First-principles data

Q: What does HSE06 give for Ta3AgAu2 (#12)?
A: The calculated bandgap is 0.00 eV.

Q: What does r2SCAN give for InGa2Al3As6 (#156) (remark: doubtful)?
A: The one-third of the trace of the high-frequency dielectric tensor is 9.634 and the n_avg (long-wavelength limit, mean over directions) is 3.104.

Task: estimate the PET-OMat-S (machine-learned potential) result for gallium arsenide (#136).
Answer: lowest zone-center optical phonon frequency (negative if imaginary) 24.24 cm^-1

Q: What does r2SCAN give for La6Al2NO (Fm-3m)?
A: The mean atomic volume is 26.0 Å3/atom.

Q: What does PBEsol give for Ge4RuP4 (#1) (ε_biax = -3% in the (001) plane) (remark: without LO-TO splitting)?
A: The ω_max(Γ) is 436 cm^-1.

Q: What does SevenNet-0 (machine-learned potential) give for Mn3WV8 (#115)?
A: The bulk modulus B_0 is 152 GPa.

Q: What does OFR2 give for LiIn3 (#139)?
A: The calculated bandgap is 0.00 eV.

Q: What does GW (G₀W₀@PBE) give for MgZn3Te4 (#156)?
A: The calculated bandgap is 2.26 eV.
As measured, MgZn3Te4 (alloy, F-43m) has a band gap of 2.4 eV (UV-vis-NIR transmittance).